Calculations on MoIrPt8 [P4/m] with DFT-PBEsol yield an enthalpy of formation of -0.15 eV atom⁻¹.
As measured, unstrained InTaO4 (P2/c) has a highest zone-centre phonon of 829 cm⁻¹ (powder, Raman scattering). Calculations on InTaO₄ [Cmmm, #65] ([010], [100] shear strain component = +1.5%) with DFT-r2SCAN (remark: without LO-TO splitting) yield a highest optical phonon frequency at Γ of 812 cm⁻¹.
Calculations on W₂Nb₂SSe₇ [P3m1, #156] with r2SCAN+rVV10 yield a density ρ of 7.454 g cm⁻³, an avg. NN distance rNN of 2.543 Å, a lattice parameter a of 3.365 Å, a unit-cell parameter c of 25.86 Å and an average Nb-site bond length (6 nearest neighbors) of 2.555 Å.
With rVV10, we obtain for HfZrSnTe₆ [P3m1, #156] a bulk elastic modulus of 29 GPa.
With PBEsol+DMFT, we obtain for VFePtPd [I4̄m2, #119] a maximum PM-phase persistent d-shell moment of 2.176 Bohr magnetons and a max. d-shell μ_inst of 2.565 Bohr magnetons.
With rev-vdW-DF2, we obtain for TaS₂ [R3̄m, #166] a mean density of states in a window of roughly ±0.2 eV centred on EF of 0.503 states/eV per atom and a mean Fermi speed of 5.230 10⁵ m/s.
Calculations on Nb₅Pt₃ [Cmmm, #65] with DFT-PBEsol yield a mean density of states in a window of roughly ±0.2 eV centred on EF of 0.738 states/eV per atom.
With DFT-PBEsol, we obtain for CoVO₃ [Cmcm, #63] (remark: doubtful) a net spin moment of 0.40 μ_B/atom.
With DFT-r2SCAN, we obtain for InAlN₂ [P3m1, #156] (uniaxial strain ε = +0.75% along [0001]) a volume of 13.0 A^3/atom.
With DFT-r2SCAN, we obtain for K₂TeI₄ [I4/mmm, #139] a hole conductivity effective mass (directional harmonic mean) of 3.316 m₀.
With SCAN, we obtain for RhCo₃Al₄ [P4/mmm, #123] (remark: doubtful: it includes the strain energy of another functional's geometry) an enthalpy of formation of -0.80 eV atom⁻¹.
With SevenNet-0 (machine-learned potential), we obtain for MnCu2SnTe3Se [Cm] an enthalpy of formation of -0.22 eV atom⁻¹.